hexagonal CuMgP [P63mc] was studied in PET-MAD-S 1.6+D3(BJ) (machine-learned potential), where its elastic constant C44 equals 50.01 GPa, its ν (Hill average) equals 0.302, its longitudinal sound speed in the polycrystalline material equals 5.849 km/s, its transverse acoustic velocity vT in polycrystalline form equals 3.114 km/s and its elastic-constant Debye temperature TD equals 426.2 K. Within MACE-MPA-0 (machine-learned potential), tetragonal CuCo [P4/nmm] is found to have an elastic constant C44 of 96.26 GPa, a ν (Hill average) of 0.299, a longitudinal sound speed in the polycrystalline material of 5.109 km/s, a transverse acoustic velocity vT in polycrystalline form of 2.734 km/s and an elastic-constant Debye temperature TD of 402.5 K. HfPt8 [I4/mmm] was studied in PET-MAD-S 1.6 (machine-learned potential), where its elastic constant C44 equals 100.8 GPa, its ν (Hill average) equals 0.329, its longitudinal sound speed in the polycrystalline material equals 4.012 km/s, its transverse acoustic velocity vT in polycrystalline form equals 2.025 km/s and its elastic-constant Debye temperature TD equals 270.0 K. chalcopyrite AGSe [I-42d] was studied in MACE-MPA-0 (machine-learned potential), where its elastic constant C44 equals 20.54 GPa, its ν (Hill average) equals 0.347, its longitudinal sound speed in the polycrystalline material equals 3.532 km/s, its transverse acoustic velocity vT in polycrystalline form equals 1.710 km/s and its elastic-constant Debye temperature TD equals 193.5 K. Experimentally, it has a C44 of 21.2 GPa (inelastic neutron scattering) and a Debye temperature of 156 K (chalcopyrite). Within PET-OMAD-S (machine-learned potential), tetragonal ordered Mg0.5Cd0.5S0.5Se0.5 [P4/mmm] is found to have an elastic constant C44 of 33.45 GPa, a ν (Hill average) of 0.277, a longitudinal sound speed in the polycrystalline material of 4.911 km/s, a transverse acoustic velocity vT in polycrystalline form of 2.728 km/s and an elastic-constant Debye temperature TD of 332.3 K. PtCu6 [R-3] was studied in MEAM (force field), where its elastic constant C44 equals 39.81 GPa, its ν (Hill average) equals 0.361, its longitudinal sound speed in the polycrystalline material equals 4.388 km/s, its transverse acoustic velocity vT in polycrystalline form equals 2.045 km/s and its elastic-constant Debye temperature TD equals 296.9 K. EuCo2Si2 [I4/mmm] was studied in SevenNet-l3i5 (machine-learned potential), where its elastic constant C44 equals 67.85 GPa, its ν (Hill average) equals 0.288, its longitudinal sound speed in the polycrystalline material equals 5.299 km/s, its transverse acoustic velocity vT in polycrystalline form equals 2.893 km/s and its elastic-constant Debye temperature TD equals 385.7 K. In experiments on it, the Debye temperature is 332 K (single crystal, calorimetric, low-temperature specific heat). trigonal Ta3Si5C8 [P3m1] was studied in PET-OMAD-S (machine-learned potential), where its elastic constant C44 equals 52.87 GPa and its ν (Hill average) equals 0.303.